Computed values

Calculations on orthorhombic B5C2N5(100) surface [Pmma] with DFT (r2SCAN) yield an ionization energy of 4.75 eV.
Calculations on tetragonal NiO4Zn2(001) surface [P4122] (no spin) with DFT (r2SCAN) yield an ionization energy of 5.77 eV.
With DFT (r2SCAN), we obtain for orthorhombic MgO3Zn2(100) surface [Cmc21] an ionization energy of 6.47 eV.
Calculations on the (010) surface of Pb2InTe2I [Cmcm] with DFT (r2SCAN) yield an ionization energy of 4.13 eV.
With DFT (r2SCAN), we obtain for orthorhombic CaGeI4(110) surface [Cmmm] an ionization energy of 6.04 eV.
Calculations on cubic Ca4Ga6O13(110) surface [I-43m] with DFT (r2SCAN) yield an ionization energy of 4.95 eV.
With DFT (r2SCAN), we obtain for rutile O2Ti(110) surface an ionization energy of 7.60 eV. When it is measured, the ionisation energy is 7.67 eV (single crystal, (110) face, UPS work function plus XPS valence-band edge).
Calculations on the (001) surface of KMg2V4Si8O24 [P2] with DFT (r2SCAN) yield an ionization energy of 2.75 eV.
Calculations on the (211) surface of Gd2Ge2O7 [Fd-3m] with DFT (r2SCAN) yield an ionization energy of 5.66 eV.
With DFT (r2SCAN), we obtain for rhombohedral B2BiInO6(10-14) surface [R-3] an ionization energy of 6.57 eV.
With DFT (r2SCAN), we obtain for monoclinic Ca9O18Si4(001) surface [P21/c] an ionization energy of 5.02 eV.
With DFT (r2SCAN), we obtain for the (100) surface of Sr2MgHfO5 [Ima2] an ionization energy of 5.29 eV.